DFT results

hexagonal CdNaP (space group P6$_3$mc) was studied in PBEsol, where its ΔE$_f$ equals -0.25 eV atom⁻¹.
W3ReSe4Te4 (space group P3m1, No. 156) was studied in rVV10, where its volume equals 23.9 Å3/atom.
Within MACE-MPA-0+D3(BJ) (machine-learned potential), monoclinic HfPtS$_4$ (space group P2/m) (uniaxial strain ∥ [001]: -1.6%) is found to have an energy relative to the unstrained structure of 1.375 meV per atom and a σ (uniaxial, tension positive) of -1.408 GPa.
orthorhombic ordered WSe$_{1.5}$Te$_{0.5}$ (space group Imm2) (under biaxial strain of -1.5% in the (010) plane, other dimensions fixed) was studied in PBE+D3(BJ) (remark: doubtful), where its electron band mass equals 0.40 m0.
orthorhombic ordered Cd$_{0.5}$Zn$_{0.5}$Bi$_2$ (space group F222) was studied in PET-OMat-S (machine-learned potential), where its arithmetic mean of the Voigt and Reuss shear moduli equals 7.65 GPa, its Young's modulus E in the Hill approximation equals 20.96 GPa, its VRH Poisson's ratio equals 0.370, its speed of sound (longitudinal, polycrystalline) equals 2.120 km s⁻¹, its transverse elastic wave velocity in the polycrystal equals 0.961 km s⁻¹ and its Debye temperature Θ$_D$ from the average sound velocity equals 99.69 K.
orthorhombic O$_5$TiW (space group Amm2) (under biaxial strain of -1.2% in the (001) plane) was studied in PBEsol, where its cell parameter a equals 3.715 Å, its unit-cell edge length b equals 3.756 Å, its cell length c equals 12.78 Å, its calculated density equals 5.803 g cm⁻³, its average nearest-neighbour interatomic distance equals 1.867 Å and its shortest center-to-vertex distance in the O coordination polyhedron equals 1.807 Å.
Within HSE03, a two-dimensional structure of BiScSeTe$_2$ (remark: doubtful) is found to have a VBM depth below vacuum of 6.28 eV.
monoclinic AlN$_8$ScY$_6$ (space group P2/m) (uniaxial strain ∥ [100]: +0.5%) was studied in PBEsol, where its volume equals 13.2 Å3/atom.
TiSi2 (space group Immm) was studied in PBEsol, where its volume equals 13.8 Å3/atom. In experiments on TiSi2 (Fddd), the volume is 14.14 Å³/atom (diffraction).
Within rev-vdW-DF2, trigonal LaO$_3$Y (space group P3m1) (under biaxial strain of -3.6% in the (0001) plane) is found to have an energy relative to the unstrained structure of 34.02 meV per atom and a mean in-plane normal stress in the tension-positive convention of -10.43 GPa.
orthorhombic MnNa$_2$O$_7$P$_2$ (space group Imma) was studied in PBE+U, where its ΔE$_f$ equals -2.56 eV atom⁻¹.
MoReS4 (space group P-3m1) was studied in PBE+D3(BJ), where its volume equals 17.0 Å3/atom.
wurtzite ZnO (space group P63mc) (+5.4% shear strain between [1-100] and [0001]) was studied in PBE0@PBE, where its calculated E$_g$ (direct) equals 3.111 eV. When unstrained ZnO (wurtzite, P63mc) is measured, the band gap is 3.37 eV (bulk).
trigonal ordered Mg$_{0.5}$Zn$_{0.5}$O (space group P3m1) was studied in HSE06+D3(BJ), where its calculated E$_g$ (direct) equals 3.499 eV. Experiment gives Mg0.5Zn0.5O (alloy, P63mc) a band gap of 4.5 eV (film).
Within GFN1-xTB (tight binding), hcp Cu (space group P63/mmc) is found to have a volume of 14.0 Å3/atom. As measured, Cu (Fm-3m) has a volume of 11.49 Å³/atom (180 K, diffraction).
Within PBE, ilmenite-type LiO$_3$Ta (applied [11$\bar{2}$0]–[0001] shear of +5.4%) is found to have an average nearest-neighbour interatomic distance of 1.959 Å, a shortest center-to-vertex distance in the Li coordination polyhedron of 2.132 Å and a first-shell Li bond distance (max.) of 2.482 Å.
Within HSE06@PBE, trigonal Ga$_2$In$_6$S$_3$Se$_5$ (space group P3m1) (+3% [1$\bar{1}$00] uniaxial strain, lateral dimensions fixed) is found to have a calculated electronic band gap of 0.85 eV.
Within PET-MAD-S 1.6 (machine-learned potential), orthorhombic Bi$_2$MgO$_5$ (space group Cmcm) (at a pressure of 6 GPa) is found to have a volume of 14.7 Å3/atom.
Within PBE, α-Ga2O3 (space group R-3c) (+1% biaxial strain in the (0001) plane) is found to have a cell parameter a of 5.116 Å, a cell length c of 13.55 Å, a calculated density of 6.080 g cm⁻³, an average nearest-neighbour interatomic distance of 1.965 Å, a shortest center-to-vertex distance in the O coordination polyhedron of 1.965 Å and a first-shell O bond distance (max.) of 2.118 Å. Experimentally, unstrained Ga2O3 (corundum type, R-3c) has a = 4.98, c = 13.49 Å. Experimentally, unstrained Ga2O3 (corundum, R-3c) has a density of 6.44 g/cm³ (calculated from unit cell).
orthorhombic AsGaInP (space group Pmm2) (uniaxial strain ∥ [010]: -1.2%) was studied in PBE (remark: doubtful: the gap is so narrow that the bands may be crossed or inverted), where its calculated E$_g$ (direct) equals 0.141 eV.
sarcopside-type Ni3P2O8 (space group P21/c) (+3% uniaxial strain along [010]) was studied in PBEsol, where its net magnetization equals 0.46 μ_B/atom.
monoclinic La$_4$O$_9$Y$_2$ (space group C2/m) (under biaxial strain of -1.5% in the (100) plane) was studied in PBEsol, where its hole effective mass (harmonic mean over directions) equals 1.509 m0, its energy relative to the unstrained structure equals 3.975 meV per atom and its mean in-plane normal stress in the tension-positive convention equals -2.902 GPa.
Within r²SCAN, nitratine (NNaO$_3$) (space group R$\bar{3}$c) (uniaxial strain ∥ [11$\bar{2}$0]: -1%) is found to have an energy relative to the unstrained structure of 0.190 meV per atom and a σ (uniaxial, tension positive) of -0.418 GPa.
cubic perovskite F$_3$KNi (space group Pm$\bar{3}$m) (under biaxial strain of +3% in the (001) plane) was studied in HSE06, where its calculated electronic band gap equals 6.08 eV. In the lab, unstrained F3KNi (cubic perovskite, Pm-3m) shows a band gap of 6.2 eV (approximate value).
Within LDA, tetragonal Co$_2$MnO$_4$ (space group I4$_1$/amd) is found to have a volume of 9.1 Å3/atom.
monoclinic As$_2$Ga$_4$PSb (space group Pm) (under biaxial strain of -2.4% in the (001) plane) was studied in PET-MAD-S 1.6 (machine-learned potential), where its volume equals 22.7 Å3/atom.
fluorite O$_2$Zr was studied in PBE0@PBE, where its calculated E$_g$ (direct) equals 6.463 eV. Experiment gives O2Zr (monoclinic, P21/c) a smallest direct gap of 5.3 eV (electron energy loss spectroscopy).
Within PBE, YCd2Si2 (space group P-3m1) (on the lattice of YAl2Si2) is found to have a density of states at the Fermi level of 0.333 states/eV per atom.
Within AM05, hexagonal BiInS$_2$ (space group P$\bar{6}$m2) (at a pressure of 3 GPa) is found to have a volume of 25.9 Å3/atom.
monoclinic Al$_8$O$_8$Se$_3$Te (space group C2/m) was studied in PBEsol (remark: doubtful), where its DOS near E$_F$ (about ±0.4 eV) equals 0.060 states/eV per atom.
Within MACE-MPA-0 (machine-learned potential), rhombohedral AlCu$_2$InO$_4$ (space group R$\bar{3}$m) is found to have a lowest optical-branch frequency at the BZ center (negative for an imaginary mode) of 50.20 cm⁻¹.
zinc blende MoN was studied in LDA (remark: doubtful: it includes the strain energy of another functional's geometry), where its ΔE$_f$ equals -0.42 eV atom⁻¹. Experiment gives MoN (phase not stated) a formation enthalpy of -70 kJ/mol.